Simulation summary

| Formula | Symmetry | Method | Result | experiment |
|---|---|---|---|---|
| ZrAl$_3$ | R$\bar{3}$m | DFT (PBEsol) | density of states within about 0.4 eV of the Fermi energy 0.420 states/eV per atom; isotropic shear modulus μ (Hill approximation) 74.64 GPa; isotropic Young's modulus in the Voigt–Reuss–Hill (VRH) scheme 182.4 GPa; elastic stiffness coefficient c$_{11}$ 208.7 GPa; elastic stiffness coefficient c$_{12}$ 56.07 GPa; elastic stiffness coefficient c$_{13}$ 60.29 GPa | ZrAl3 (I4/mmm): Young's modulus = 200 GPa (295 K, Berkovich nanoindentation) |
| SrCaNCl | R$\bar{3}$m | PET-MAD-S 1.6 (machine-learned potential) | compression modulus 55 GPa | - |
| Ti$_4$Mo$_4$C$_3$N | I4mm | BEEF-vdW | average volume per atom 12.4 Å^3/atom | - |
| Nb3Se | Pm-3n | DFT (r2SCAN) | compression modulus 167 GPa | - |